compound & symmetry & case & method & remark & top optical phonon [cm⁻¹] & experimental value \\
\hline
KLiZnS$_{2}$ & #119 & - & GGA-PBEsol & without LO-TO splitting & 436 & - \\
Ag2ZnO4 & I41/amd & - & MACE-MPA-0 (machine-learned potential) & without LO-TO splitting & 591 & - \\
W3Al & Pm-3n & - & r²SCAN & without LO-TO splitting & 356 & - \\
Ca$_{2}$Sc$_{2}$CAs$_{2}$ & #187 & +3.6% [0001] uniaxial strain, lateral dimensions fixed & GGA-PBE & without LO-TO splitting & 355 & - \\
TiS2 & - & sheet & PET-MAD-S 1.6 (machine-learned potential) & without LO-TO splitting & 402 & - \\
Cs$_{2}$NaCl$_{3}$ & #164 & - & RPBE+D3 & without LO-TO splitting & 180 & - \\
lonsdaleite germanium & - & uniaxially strained by -0.5% along [11-20] & PET-MAD-S 1.6 (machine-learned potential) & without LO-TO splitting & 291 & unstrained Ge (4-layer polytype, P63/mmc): highest zone-centre phonon 299 cm⁻¹ (powder, Raman) \\
orthorhombic calcium bromide & - & uniaxially strained by -1% along [010] & GGA-PBEsol & without LO-TO splitting & 213 & - \\
1T-titanium diselenide & - & (0001) in-plane biaxial strain of -1.5% & DFT-LDA & without LO-TO splitting & 324 & - \\
MoSSe & - & free-standing 2D crystal, +2% in-plane biaxial strain & GGA-PBE & without LO-TO splitting & 420 & - \\
rock-salt AgBr & Fm-3m & - & GGA-PBE & without LO-TO splitting & 68 & highest zone-centre phonon 85 cm⁻¹ (25 K, far-infrared reflection) \\
AlPb2TaO6 & Pmm2 & - & MACE-MPA-0 (machine-learned potential) & without LO-TO splitting & 672 & - \\
CaPbAl$_{4}$S$_{8}$ & #89 & - & PET-MAD-S 1.6 (machine-learned potential) & without LO-TO splitting & 524 & - \\
TlSe-type KInS$_{2}$ & #140 & - & r²SCAN & without LO-TO splitting & 342 & - \\
SnGeSi$_{14}$ & #115 & - & GFN1-xTB (tight binding) & without LO-TO splitting & 453 & - \\
HgCdSTe & #156 & uniaxially strained by +1.5% along [11-20] & Stillinger-Weber (force field) & without LO-TO splitting & 346 & - \\
Cu$_{2}$AlGaS$_{4}$ & #82 & (001) in-plane biaxial strain of -3% & GGA-PBE & without LO-TO splitting & 436 & - \\
ScTaMgAs & #59 & - & PET-OMAD-S (machine-learned potential) & without LO-TO splitting & 286 & - \\
Ti2NBr & P-6m2 & +1% biaxial strain in the (0001) plane & GGA-PBEsol & without LO-TO splitting & 429 & - \\
indium phosphide (InP) & #186 & lattice parameters set to InAs values & PET-OMat-S (machine-learned potential) & without LO-TO splitting & 267 & unstrained InP (zinc blende (B3), F-43m): highest zone-centre phonon 306.9 cm⁻¹ (confocal micro-Raman) \\
Pb$_{2}$NbSnO$_{6}$ & #123 & - & SevenNet-l3i5 (machine-learned potential) & without LO-TO splitting & 599 & - \\
AgCuIn$_{4}$ & #97 & +3% [001] uniaxial strain, lateral dimensions fixed & r²SCAN & without LO-TO splitting & 158 & - \\
PbSi$_{5}$C$_{6}$ & #156 & - & PET-MAD-S 1.6 (machine-learned potential) & without LO-TO splitting & 900 & - \\
InGa3Sb4 & R3m & - & DFT-LDA & without LO-TO splitting & 218 & - \\
thorium titanate (ThTi$_{2}$O$_{6}$) & #12 & uniaxially strained by +2% along [001] & SevenNet-l3i5 (machine-learned potential) & without LO-TO splitting & 717 & unstrained ThTi2O6 (brannerite (monoclinic), C2/m): highest zone-centre phonon 765 cm⁻¹ (ceramic, Raman spectroscopy) \\
KSn$_{3}$P$_{3}$ & #62 & - & GGA-PBE & without LO-TO splitting & 317 & - \\
ZrZn$_{3}$ & #221 & - & DFT-LDA & without LO-TO splitting & 231 & - \\
Ba$_{2}$HfZrO$_{6}$ & #123 & - & GGA-PBEsol & without LO-TO splitting & 726 & - \\
TlCaF3 & Pm-3m & on the lattice of CsCaF3 & PET-OMat-S (machine-learned potential) & without LO-TO splitting & 339 & - \\
PdFe & Pm-3m & on the lattice of CoFe & GGA-PBEsol & without LO-TO splitting & 281 & - \\
TaNb$_{3}$ & #225 & lattice parameters set to TaW$_{3}$ values & GGA-PBEsol & without LO-TO splitting & 246 & - \\
lanthanum dititanate (La$_{2}$Ti$_{2}$O$_{7}$) & #36 & -1.5% biaxial strain in (010), no Poisson relaxation & SevenNet-l3i5+D3(BJ) (machine-learned potential) & without LO-TO splitting & 798 & - \\